DFT results

Within GGA-PBEsol, the rhombohedral Hg-Sn-Bi compound HgSnBi₂(112̄0) surface [No. 166] (8.8 Å film) is found to have a DOS within ~0.2 eV of E_F of 0.620 states/eV per atom.
Within rev-vdW-DF2, monoclinic TaNbCl₆Br₂ [No. 5] is found to have a bulk modulus of 18 GPa.
Niobium substituting for tin (Nb(Sn)) in tetragonal zinc tin antimonide [No. 122] (1 in 8) was studied in HISS (remark: doubtful), where its theoretical largest gap near E_F equals 0.794 eV and its theoretical occupied-unoccupied gap equals 0.794 eV. As measured, undoped ZnSnSb2 (chalcopyrite, I-42d) has a band gap of 0.4 eV (298 K).
Within PET-OMat-S (machine-learned potential), trigonal erbium oxyselenide [No. 164] is found to have a volume per atom of 17.0 Å³ per atom. As measured, it has a volume of 16.79 Å³/atom (diffraction).
tetragonal In-Ga compound InGa₇ [No. 139] was studied in r²SCAN, where its ρ equals 6.568 g/cm^3, its mean nearest-neighbor separation equals 2.888 Å, its lattice parameter a equals 5.777 Å, its c equals 9.135 Å, its mean In–neighbor distance (12 nearest neighbors) equals 3.005 Å and its mean Ga–neighbor distance (12 nearest neighbors) equals 3.005 Å.
the tetragonal La-Ag-Cu compound La₅Ag₄Cu(110) surface [No. 123] (7.8 Å film) was studied in r²SCAN, where its γ_surf equals 0.84 J m-2.
the rhombohedral titanium palladium nitride Ti₂PdN(112̄0) surface [No. 166] (8.8 Å film) was studied in HISS (remark: doubtful: it includes the strain energy of another functional's geometry), where its γ_surf equals 2.11 J m-2.
monoclinic strontium platinum indium antimonide SrPt₂InSb [No. 11] was studied in r²SCAN, where its DOS within ~0.2 eV of E_F equals 0.502 states/eV per atom.
Zn substituting for Al in Cu7Al [Fm-3m] (1 in 4) was studied in BEEF-vdW, where its ΔE_sub equals 0.50 eV.
Pd4Ni4SnGe3 [Fmm2] was studied in r²SCAN, where its ρ equals 9.767 g/cm^3, its mean nearest-neighbor separation equals 2.420 Å, its lattice parameter a equals 7.310 Å, its cell length b equals 7.330 Å, its c equals 12.66 Å and its mean Sn–neighbor distance (9 nearest neighbors) equals 2.590 Å.
Within r2SCAN+D3(BJ), neutral interstitial fluorine (Fᵢ) in cubic cadmium hexafluorozirconate [No. 225] (32-atom cell) is found to have a net μ_spin per cell of 1 Bohr magnetons and a highest spin magnetic moment among all atomic sites of 0.855 Bohr magnetons.
Within LDA, triclinic Li₂ZnSiSeSTe₂ [No. 1] (remark: doubtful: it includes the strain energy of another functional's geometry) is found to have a ΔE_mix vs. C2 Li₂ZnSiSe₂Te₂ and C2 Li₂ZnSiS₂Te₂ of 1.466 meV atom⁻¹.
Within optPBE-vdW, Mg11ScB4N12 [Cm] (far pair) (remark: doubtful: it includes the strain energy of another functional's geometry) is found to have a pair interaction energy (negative = attractive) of -0.053 eV.
Within r2SCAN+rVV10, manganese substituting for cadmium (Mn(Cd)) (site 2 of 4) in monoclinic Mg₂Cd₄S₅Se [No. 8] (1 in 12) is found to have a theoretical largest gap near E_F of 1.900 eV and a theoretical occupied-unoccupied gap of 1.900 eV.
The neutral platinum vacancy (V(Pt)) (site 1 of 3) in tetragonal Ba-Pt-Ga-Sn compound Ba₂Pt₄Ga₃Sn [No. 115] (30-atom cell, from the pure elements) was studied in GGA-PBEsol, where its formation energy equals 1.22 eV.
Co5RuNi6Cu3 [P31m] was studied in PET-OMat-S (machine-learned potential), where its modulus of rigidity (Hill average) equals 84.84 GPa, its aggregate Young's modulus Y (VRH) equals 218.6 GPa, its highest zone-center phonon frequency of the computed cell equals 281.5 cm^-1, its ΔE_mix vs. P3̄m1 Co₂Ni₂Cu and P3̄m1 Ru₂Ni₂Cu equals 23.82 meV atom⁻¹, its isotropic Poisson ratio (VRH) equals 0.288 and its v_L (polycrystal) equals 5.537 km s⁻¹.
Within r²SCAN, Heusler TiPd₂Al is found to have a volume per atom of 15.0 Å³ per atom.
AuBi2F12 [P-1] was studied in r2SCAN+D3(BJ), where its DOS within ~0.4 eV of E_F equals 0.172 states/eV per atom.
rhombohedral silver gallium telluride [No. 160] was studied in LDA, where its DOS within ~0.4 eV of E_F equals 0.266 states/eV per atom.
Ti4Co5Ag [P4/mmm] was studied in r²SCAN, where its volume per atom equals 13.0 Å³ per atom.
Within r²SCAN, monoclinic Fr₂Ag₄Cu₂Te₃S [No. 8] is found to have a mean Te–neighbor distance (3 nearest neighbors) of 2.600 Å and a mean S–neighbor distance (3 nearest neighbors) of 2.339 Å.
Cobalt substituting for rhodium (Co(Rh)) (12-fold site) in monoclinic La-Sc-Rh compound LaSc₂Rh₉ [No. 12] (1 in 27) was studied in GGA-PBEsol, where its DOS within ~0.4 eV of E_F equals 1.024 states/eV per atom, its electron spin polarization in an energy window around E_F equals -5.70 %, its net μ_spin per cell equals 1.677 Bohr magnetons and its highest spin magnetic moment among all atomic sites equals 1.321 Bohr magnetons.
the hexagonal Co-Pd-Ni compound Co₃PdNi₂(112̄0) surface [No. 187] (6.3 Å film) was studied in vdW-DF2, where its E_vac − E_F equals 4.98 eV.
Within r²SCAN, a neutral zinc-on-gold antisite defect (Zn(Au)) in cubic Y-Au-Zn compound Y₂AuZn [No. 225] (32-atom cell) is found to have an average displacement of first-nearest-neighbor atoms away from the defect site of 0.003 Å and a largest atomic shift in the host crystal of 0.041 Å.
Within r2SCAN+D3(BJ), HfZrMoS6 [P312] (remark: doubtful: the cell and its end members may not have kept one structure) is found to have a ΔE_mix vs. P3̄1m HfZr₂S₆ and P3̄1m HfMo₂S₆ of 68.44 meV atom⁻¹.
Within r²SCAN, the neutral silver vacancy (V(Ag)) (site 2 of 3) in monoclinic Ag-Al compound Ag₅Al₃ [No. 12] (24-atom cell) is found to have a DOS within ~0.4 eV of E_F of 0.248 states/eV per atom.
Within LDA, the (100) surface of CaMnNiP2 [I-4m2] (7.5 Å film) is found to have a DOS within ~0.2 eV of E_F of 0.678 states/eV per atom, an electron spin polarization in an energy window around E_F of -4.60 % and a highest spin magnetic moment among all atomic sites of 1.999 Bohr magnetons.
Arsenic substituting for oxygen (As(O)) (next to 4 Ba and 2 Sr) in tetragonal barium strontium oxide Ba₄SrO₅ [No. 87] (1 in 20) was studied in HSE06, where its theoretical largest gap near E_F equals 1.469 eV, its theoretical occupied-unoccupied gap equals 0.911 eV, its net μ_spin per cell equals 1 Bohr magnetons and its highest spin magnetic moment among all atomic sites equals 0.352 Bohr magnetons.
Within HISS, the tetragonal hafnium germanate(100) surface [No. 113] (9.2 Å film) is found to have a theoretical bandgap of 5.85 eV.
The neutral antimony vacancy (V(Sb)) (site 1 of 2) in monoclinic In₃NPSb [No. 8] (36-atom cell, from the pure elements) was studied in BEEF-vdW (remark: doubtful: it includes the strain energy of another functional's geometry), where its formation energy equals -0.27 eV.
Platinum substituting for gold (Pt(Au)) (site 3 of 3) in orthorhombic Pd-Au-Zn compound Pd₂Au₅Zn [No. 55] (1 in 20) was studied in HSE06, where its DOS within ~0.4 eV of E_F equals 0.235 states/eV per atom.
Within OFR2, monoclinic Ta₆SbAs₈P₃ [No. 8] (middle pair) (remark: doubtful: it includes the strain energy of another functional's geometry) is found to have a pair interaction energy (negative = attractive) of -0.108 eV.